PbInRh2 [Fm-3m, #225] by r2SCAN -> net magnetization 0.2 μ_B/atom
grattarolaite (Fe3O7P) by PBE -> site magnetic moment (max.) 3.46 μB, μ_0M_s 0.00 T, energy gain of the FM state over the most stable alternative spin configuration -370.2 meV per magnetic atom [experimental value: ordered moment = 4.3 μB (rhombohedral, non-centrosymmetric, powder, for Fe)]
Li2InGaTe4 [I-4], start: r²SCAN by G0W0@r²SCAN -> smallest direct energy gap from single-shot GW with r²SCAN orbitals and eigenvalues 2.84 eV, smallest vertical gap minus band gap by single-shot GW on r2SCAN orbitals 0.00 eV
potassium triborate [Pmc21, #26] by HSE06 -> atomic volume 16 Å³ per atom
LaNiIn [P-62m] by r2SCAN -> net magnetization 0.0 μ_B/atom
CaSrS2 [P-3m1, #164] by r²SCAN+rVV10 -> heat of formation -2.4 eV per atom
Au3Pt9Fe4 [Pm-3m, #221] by r2SCAN -> site magnetic moment (max.) 3.57 μB, μ_0M_s 0.00 T, magnitude of the spin polarization at the Fermi level 0.0 %, energy gain of the FM state over the most stable alternative spin configuration -91.2 meV per magnetic atom
Ag3Pd2Mg4Gd [I4/m, #87] by r2SCAN -> heat of formation -0.4 eV per atom